DFT results

Ga2SeTe3Zn in C2 was studied in PBEsol+D3(BJ), where its me* equals 0.15 mₑ. CrIrTiZn in F-43m (-1% uniaxial strain along [001]) was studied in PBEsol+SOC, where its electronic density of states near the Fermi level (within about 0.2 eV) equals 0.274 states/eV per atom, its highest spin magnetic moment among all atomic sites equals 2.794 μ_B and its maximum absolute local orbital moment equals 0.043 μ_B. Br2ClCs2INi in Pm was studied in r2SCAN+rVV10 (remark: doubtful), where its me* equals 1.19 mₑ. cesium hexachlorostannate in I4/mmm (started as P21/c) was studied in DFT-r2SCAN, where its ΔHf equals -1.78 eV atom⁻¹. Al4Pd5Y in P4/mmm (+0.75% uniaxial strain along [100]) was studied in DFT-r2SCAN, where its c equals 15.96 angstrom, its ρ_calc equals 7.813 g/cm³, its mean NN distance equals 2.668 angstrom, its shortest Pd–X distance (X in the first shell) equals 2.604 angstrom and its longest Pd bond length in the first coordination shell equals 3.132 angstrom. Al2As3Ga2N in Cm (on the lattice of Ga2Al2NP3) was studied in DFT-HSE06, where its calculated direct gap Eg,dir equals 0.342 eV. antimony selenobromide in P3m1 (P3m1 order with 12% unlike pairs) was studied in HLE17, where its electronic density of states near the Fermi level (within about 0.4 eV) equals 0.447 states/eV per atom. cubic ScPb2TaO6 in Fm-3m (at 6 GPa) was studied in DFT-HSE06, where its a-axis length equals 8.043 angstrom, its ρ_calc equals 9.398 g/cm³, its mean NN distance equals 2.150 angstrom, its shortest Ta–X distance (X in the first shell) equals 1.964 angstrom, its longest Ta bond length in the first coordination shell equals 1.964 angstrom and its ΔV/V equals -3.175 %. Experimentally, ScPb2TaO6 (Fm-3m) at ambient pressure has a = 8.136 Å (powder X-ray diffraction). Within PET-OMat-S (machine-learned potential), Cu2In2MgS5 in Cc is found to have a ΔHf of -0.67 eV atom⁻¹. Cl6Mg2Pb in P-31m (+3% biaxial strain in the (0001) plane) was studied in DFT-HSE06, where its a-axis length equals 6.691 angstrom, its c equals 6.038 angstrom, its ρ_calc equals 3.323 g/cm³, its mean NN distance equals 2.580 angstrom, its shortest Mg–X distance (X in the first shell) equals 2.534 angstrom and its longest Mg bond length in the first coordination shell equals 2.534 angstrom. Within PET-OMat-S (machine-learned potential), ordered Cu2Cd0.5Hg0.5I4 in Amm2 is found to have a volume per atom of 34.4 Å^3/atom. Cu2MnNi8 in C2/m was studied in DFT-r2SCAN, where its mean Ni-site bond distance (CN = 12) equals 2.488 angstrom. Cu2PbSb2Sr in P-3m1 was studied in DFT-r2SCAN, where its electronic density of states near the Fermi level (within about 0.2 eV) equals 0.153 states/eV per atom, its VRH shear modulus G equals 29.70 GPa, its isotropic Young's modulus in the Voigt–Reuss–Hill (VRH) scheme equals 75.75 GPa, its C11 equals 114.0 GPa, its C12 equals 48.92 GPa and its C13 equals 33.82 GPa. CoIrPtTi in P4_222 was studied in DFT (LDA) (remark: doubtful: it includes the strain energy of another functional's geometry), where its ΔHf equals -0.29 eV atom⁻¹. Within DFT-PBEsol, AgAu3Pd4V4 in C2 (+1% biaxial strain in the (001) plane) (remark: doubtful) is found to have an electronic density of states near the Fermi level (within about 0.4 eV) of 0.813 states/eV per atom, a highest spin magnetic moment among all atomic sites of 0.923 μ_B, a strain energy Es of 2.064 meV per atom and an average in-plane stress (σxx + σyy)/2 (tensile > 0) of 2.295 GPa. Within MEAM (force field), CSi7 in P-4m2 (+3% uniaxial strain along [110], other dimensions held) is found to have a strain energy Es of 8.594 meV per atom and an applied uniaxial stress (σ > 0 for tension) of 5.152 GPa.